DFT results

Formula & Space group & Case & Functional & Remark & Result & measured \\
\hline
Sb2Te3 & - & sheet & HSE06 & - & ionization potential 5.19 eV & - \\
α-GeTe & R3m & +1.6% biaxial strain in the (0001) plane & HSE06@PBE & - & computed E_g 0.72 eV & unstrained GeTe (distorted rock salt, R3m): band gap 0.6 eV \\
Ga3AlAs2Bi2 & Cm & on the lattice of Ga3AlAs2Sb2 & SevenNet-0 (machine-learned potential) & without LO-TO splitting & highest-frequency Γ mode without LO–TO splitting 341 1/cm & - \\
Pd2Fe3 & I4/mmm, no. 139 & - & r2SCAN & - & DOS within ~0.2 eV of E_F 0.637 states/eV per atom; spin polarization near E_F -63.32 %; maximum spin magnetic moment on a single atom 3.102 μB & - \\
NiZnSn2 & P-3m1, no. 164 & -3% (0001) biaxial strain & PBEsol & - & volume 18.0 Å3/atom & - \\
rutile titanium dioxide & - & +1% [100] uniaxial strain & GFN1-xTB (tight binding) & - & energy difference ΔE with respect to the unstrained lattice 0.400 meV per atom; σ_uniaxial (tensile > 0) 1.375 GPa & - \\
TiCrO3 & R32, no. 155 & +2% (0001) biaxial strain & PBE & - & maximum spin magnetic moment on a single atom 2.165 μB; energy difference ΔE with respect to the unstrained lattice 6.916 meV per atom; average of the two in-plane principal stresses (tension taken as positive) 5.530 GPa & - \\
Ti3Cu2Al2 & I4mm, no. 107 & - & r2SCAN & - & length of lattice vector a 2.865 Å; lattice constant c 25.21 Å; density 5.209 g/cm3; average nearest-neighbour interatomic distance 2.628 Å; shortest Ti–X distance (X in the first shell) 2.702 Å; longest center-to-vertex distance in the Ti coordination polyhedron 2.870 Å & - \\